{"formula": "K2EuSiSe5", "sg": "P21/c", "xc": "rVV10", "lattice constant a [Å]": 11.798, "lattice constant b [Å]": 9.876, "lattice constant c [Å]": 8.862, "cell angle β [degrees]": 90.10}
{"formula": "high-temperature Ru2Ge3", "xc": "rev-vdW-DF2", "lattice constant a [Å]": 5.753, "lattice constant c [Å]": 9.317, "measured": "a = 5.709 Å (tetragonal Ru2Si3 type, x-ray diffraction)"}
{"formula": "tetragonal Na3SbS4", "sg": "No. 114", "xc": "SCAN", "lattice constant a [Å]": 7.089, "lattice constant c [Å]": 7.303, "measured": "a = 7.16, c = 7.291 Å (tetragonal, powder, structural analysis from earlier work)"}
{"formula": "tetragonal Fe2B", "sg": "No. 140", "xc": "rev-vdW-DF2", "lattice constant a [Å]": 5.022, "lattice constant c [Å]": 4.204, "measured": "a = 5.109, c = 4.249 Å"}
{"formula": "zero-dimensional perovskite Cs4PbBr6", "xc": "DFT (PBE)", "lattice constant a [Å]": 14.068, "lattice constant c [Å]": 17.565, "measured": "a = 13.73, c = 17.32 Å (diffraction)"}
{"formula": "CeRh3", "sg": "No. 221", "xc": "rev-vdW-DF2", "lattice constant a [Å]": 4.035, "measured": "a = 4.015 Å (polycrystal, powder X-ray diffraction)"}
{"formula": "alpha-BeH2", "sg": "No. 72", "xc": "revPBE+D3", "lattice constant a [Å]": 3.867, "lattice constant b [Å]": 8.584, "lattice constant c [Å]": 7.401, "measured": "a = 4.16, b = 9.082, c = 7.707 Å (diffraction, on the paper's own axes)"}
{"formula": "KEuSiS4", "sg": "No. 4", "xc": "revPBE+D3", "lattice constant a [Å]": 6.429, "lattice constant b [Å]": 6.423, "lattice constant c [Å]": 8.627, "cell angle β [degrees]": 109.07}
{"formula": "cubic perovskite BaTiO3", "xc": "rVV10", "lattice constant a [Å]": 4.034, "measured": "a = 4 Å (cubic perovskite)"}
{"formula": "bixbyite In2O3", "sg": "Ia-3", "xc": "DFT (PBE)", "lattice constant a [Å]": 10.288, "measured": "a = 10.121 Å (cubic bixbyite, single crystal, melt-grown)"}
{"formula": "Ba2ZrS4", "sg": "I4/mmm", "xc": "DFT (PBEsol)", "lattice constant a [Å]": 4.926, "lattice constant c [Å]": 15.571, "measured": "a = 4.854, c = 15.911 Å (single crystal, 100 K, single-crystal X-ray diffraction)"}
{"formula": "hexagonal La2O3", "sg": "P-3m1", "xc": "SCAN", "lattice constant a [Å]": 3.921, "lattice constant c [Å]": 6.118, "measured": "a = 3.938 Å"}